{"formula": "ScInAlN3", "sg": "No. 156", "case": "neutral aluminum vacancy defect (Vac_Al), 24-atom cell, chemical potentials of the pure elements", "xc": "PBEsol", "remark": "doubtful: it includes the strain energy of another functional's geometry", "formation energy [eV]": 7.5}
{"formula": "In3Ga2As3Sb2", "sg": "R3m", "case": "(11-20) surface, 8.6 Å film", "xc": "r2SCAN", "E_surf [J m-2]": 0.5}
{"formula": "wurtzite AlP", "sg": "No. 186", "case": "(10-10) slab, 16.7 Å thick layer", "xc": "rSCAN", "ionization energy [eV]": 6.0}
{"formula": "WTeMo2O12", "sg": "No. 8", "xc": "PBEsol", "mass per unit volume [g/cm³]": 5.225, "⟨d_NN⟩ [Å]": 1.818, "length of lattice vector a [Å]": 10.69, "unit-cell parameter b [Å]": 10.69, "lattice parameter c [Å]": 3.866, "conventional-cell β [°]": 90.04}
{"formula": "PbSi3C3Sn", "sg": "R3m", "case": "sheet, 1 layer", "xc": "optB88-vdW", "cleavage energy [J m-2]": 0.5}
{"formula": "ReCoB", "case": "slab model of the (100) surface, ~8 Å thick", "xc": "r2SCAN", "N(E) within ~0.2 eV of E_F [states/eV per atom]": 0.794}
{"formula": "InNa3O2", "sg": "No. 47", "case": "neutral indium vacancy defect (Vac_In), 24-atom cell, chemical potentials of the pure elements", "xc": "PBE", "formation energy [eV]": 0.5}
{"formula": "MgCdF4", "sg": "No. 65", "case": "neutral fluorine vacancy defect (Vac_F) (4-fold site), biaxially strained by +1.5% in the (010) plane (tetragonal {110}), cell of 24 atoms", "xc": "PBEsol", "mean outward NN displacement Δr around the defect [Å]": 0.064, "maximum host-atom displacement Δr_max [Å]": 0.248}
{"formula": "fcc La", "sg": "No. 225", "case": "(311) slab, 10.8 Å thick layer", "xc": "SevenNet-0 (machine-learned potential)", "E_surf [J m-2]": 0.4}
{"formula": "Sn3TiS4Se4", "sg": "No. 156", "xc": "PBE+D3(BJ)", "calculated largest gap near E_F [eV]": 0.287, "calculated HOMO-LUMO energy gap ΔE_HL [eV]": 0.287}
{"formula": "Ca3Ag3P2As", "sg": "No. 157", "case": "neutral silver vacancy defect (Vac_Ag), 27-atom cell, chemical potentials of the pure elements", "xc": "PET-OMAD-S+D3(BJ) (machine-learned potential)", "formation energy [eV]": 0.7}
{"formula": "PdAg2", "sg": "No. 71", "case": "(001) slab, 4.3 Å thick layer", "xc": "PBEsol", "N(E_F) [states/eV per atom]": 0.374}
{"formula": "corundum-type In2O3", "sg": "No. 167", "expt.": "volume = 12.61 Å³/atom (diffraction)", "xc": "LDA", "V/N [Å3/atom]": 13}
{"formula": "Al5PAs3Sb", "sg": "No. 160", "case": "neutral antimony-on-phosphorus antisite defect (Sb_P), 40-atom cell, chemical potentials of the pure elements", "xc": "LDA", "formation energy [eV]": 1.0}
{"formula": "Ti3Cr2N5", "sg": "No. 12", "xc": "PBEsol", "mean separation ⟨d⟩ between chromium and its 6 closest neighbors [Å]": 2.068}
{"formula": "TaNbC2", "sg": "P4/mmm", "case": "neutral Nb vacancy, 32-atom cell", "xc": "PBEsol", "mean outward NN displacement Δr around the defect [Å]": 0.006, "maximum host-atom displacement Δr_max [Å]": 0.067}
{"formula": "w-BN", "sg": "P63mc", "expt.": "BN (h-BN, P63/mmc): band gap = 5.97 eV (approximate)", "xc": "revTPSS", "calculated largest gap near E_F [eV]": 5.085, "calculated HOMO-LUMO energy gap ΔE_HL [eV]": 5.085}
{"formula": "WTiMoS6", "sg": "No. 156", "xc": "r2SCAN+D3(BJ)", "length of lattice vector a [Å]": 3.218, "lattice parameter c [Å]": 18.21}
{"formula": "β-InSe", "sg": "P63/mmc", "case": "sheet, 2 layers", "xc": "WC", "ionization energy [eV]": 5.7}
{"formula": "3C-SiC", "sg": "No. 216", "case": "substitutional germanium on the carbon site (Ge_C), 1 out of 16", "expt.": "undoped SiC (zincblende, F-43m): band gap = 2.42 eV (300 K, indirect)", "xc": "HSE06", "calculated largest gap near E_F [eV]": 1.171, "calculated HOMO-LUMO energy gap ΔE_HL [eV]": 1.171}
{"formula": "In4Te3", "sg": "No. 166", "xc": "PBE", "remark": "doubtful", "N(E) within ~0.4 eV of E_F [states/eV per atom]": 0.436}
{"formula": "Co3Ni", "sg": "No. 123", "case": "(110) slab, 6.9 Å thick layer", "xc": "vdW-DF-cx", "E_surf [J m-2]": 3.3}
{"formula": "Na2ClBr", "sg": "No. 166", "case": "(11-20) slab, 10.4 Å thick layer", "xc": "MS2", "E_vac − E_CBM [eV]": 1.8}
{"formula": "orthorhombic Ag3Sn", "xc": "PBE", "N(E) within ~0.4 eV of E_F [states/eV per atom]": 0.264}
{"formula": "Au2SnS3", "sg": "No. 9", "case": "neutral sulfur vacancy defect (Vac_S) (site 1 of 3), 36-atom cell, chemical potentials of the pure elements", "xc": "r2SCAN", "formation energy [eV]": 1.3}
{"formula": "Sn4TeS3Se4", "sg": "P3m1", "case": "sheet, 2 layers", "xc": "r2SCAN+D3(BJ)", "hole effective mass (harmonic mean over directions) [m_0]": 0.435}
{"formula": "HgIn", "sg": "No. 166", "case": "biaxially strained by +2.4% in the (0001) plane", "xc": "AM05", "N(E) within ~0.4 eV of E_F [states/eV per atom]": 0.407}
{"formula": "HfZrSn2O8", "sg": "P-1", "xc": "optB88-vdW", "remark": "doubtful: it includes the strain energy of another functional's geometry", "heat of formation [eV per atom]": -2.8}
{"formula": "HfZrTiS6", "sg": "No. 146", "xc": "PBE+D3(BJ)", "hole effective mass (harmonic mean over directions) [m_0]": 0.524}
{"formula": "WP", "sg": "P-6m2", "case": "(11-20) surface, 11.2 Å film", "expt.": "bulk WP (B31, Pnma): band gap = 0 eV (a metal, no gap)", "xc": "rVV10", "calculated energy band gap [eV]": 0.0}
{"formula": "Cu2InGaO4", "sg": "P-3m1", "case": "(10-10) surface, 13.6 Å film", "xc": "PBEsol", "E_vac − E_CBM [eV]": 4.7}
{"formula": "ZnHg2S2Se", "sg": "No. 156", "case": "(11-20) slab, 4.2 Å thick layer", "xc": "PBE", "E_vac − E_CBM [eV]": 4.2}